Benchmark for C6H14Cl4N4 (Pnnm)

Volume. Calculations give 10 Å³/atom with r2SCAN+rVV10. Experiment gives 10.22 Å³/atom (150 K, diffraction).